First-principles data

MgS (space group P6_3mc) (+1% biaxial strain in the (0001) plane) was studied in PBE+D3(BJ), where its volume equals 22.5 A^3/atom. In the lab, unstrained MgS (Fm-3m) shows a volume of 17.61 Å³/atom (diffraction). Within SCAN, Fe (space group Fm-3m) (remark: doubtful) is found to have a volume of 11.9 A^3/atom. In the lab, it shows a volume of 11.58 Å³/atom (diffraction). Within r2SCAN, TaSiGe2 (space group P-4m2) is found to have a volume of 23.2 A^3/atom. α′-Ag3In was studied in LDA, where its volume equals 17.2 A^3/atom. When it is measured, the volume is 17.79 Å³/atom (diffraction). TmFe2Al10 (space group Cmcm) was studied in PBE, where its volume equals 15.5 A^3/atom. V2NbN3 (space group P-3m1) was studied in SevenNet-l3i5 (machine-learned potential), where its volume equals 9.4 A^3/atom. Within LDA, HfSiO4 (space group Cmmm) is found to have a volume of 10.0 A^3/atom. In experiments on HfSiO4 (I41/amd), the volume is 10.73 Å³/atom (diffraction). PbCaTa2O6 (space group I-42m) was studied in PBEsol, where its volume equals 12.7 A^3/atom. Ag3Cd (space group P6_3/mmc) (-1.5% uniaxial strain along [0001]) was studied in PBE, where its volume equals 18.1 A^3/atom. InBP2 (space group P3m1) was studied in PBE, where its volume equals 18.7 A^3/atom. MnP-type PdSi (space group Pnma) (+0.75% biaxial strain in the (001) plane) was studied in PET-OMat-S (machine-learned potential), where its volume equals 15.2 A^3/atom. As measured, unstrained PdSi (Pnma) has a volume of 14.51 Å³/atom (diffraction). Within PET-MAD-S 1.6 (machine-learned potential), Ba3Zr2S7 (space group I4/mmm) is found to have a volume of 26.9 A^3/atom. In experiments on it, the volume is 26.55 Å³/atom (295 K, diffraction). Mg7Li (space group P-6m2) (-0.5% biaxial strain in the (0001) plane) was studied in vdW-DF-C09, where its volume equals 21.9 A^3/atom. Within PBEsol, Hf2Zr2C3N (space group R-3m) (-1% biaxial strain in the (0001) plane) is found to have a volume of 12.1 A^3/atom. Within PBE, GaAl3N4 (space group P-43m) (+2% biaxial strain in the (001) plane) is found to have a volume of 11.1 A^3/atom. Within PBE+D3(BJ), HfTiS4 (space group P-3m1) (-1.2% uniaxial strain along [0001]) is found to have a volume of 19.6 A^3/atom. Within PET-MAD-S 1.6 (machine-learned potential), Cs2NaYCl6 (space group Fm-3m) is found to have a volume of 31.0 A^3/atom. In experiments on it, the volume is 30.97 Å³/atom (diffraction). HfTiO4 (space group P2/c) (+0.8% biaxial strain in the (001) plane) was studied in PET-OMat-S (machine-learned potential), where its volume equals 11.4 A^3/atom. Within PBEsol, Hf2PtNiGe2 (space group P-4m2) (+2% biaxial strain in the (001) plane) is found to have a volume of 18.0 A^3/atom. SiO2 (space group Imma) (-0.8% biaxial strain in the (100) plane) was studied in non-SCC DFTB (tight binding), where its volume equals 17.7 A^3/atom. In experiments on unstrained SiO2 (P3221), the volume is 12.55 Å³/atom (diffraction). MoSSe (space group Cm) (at 1 GPa) was studied in PET-OMAD-S+D3(BJ) (machine-learned potential), where its volume equals 17.3 A^3/atom. Within PBE, HfTi2Ta3N6 (space group Pmm2) (+1.5% uniaxial strain along [001]) is found to have a volume of 10.6 A^3/atom. MnSbSe2I (space group C2/m) (spins alternating (001) planes) was studied in PBEsol, where its volume equals 25.5 A^3/atom. Experimentally, MnSbSe2I (C2/m) has a volume of 27.15 Å³/atom (153 K, diffraction). Within PBE+D3(BJ), Re2Se3Te (space group P-3m1) is found to have a volume of 20.1 A^3/atom.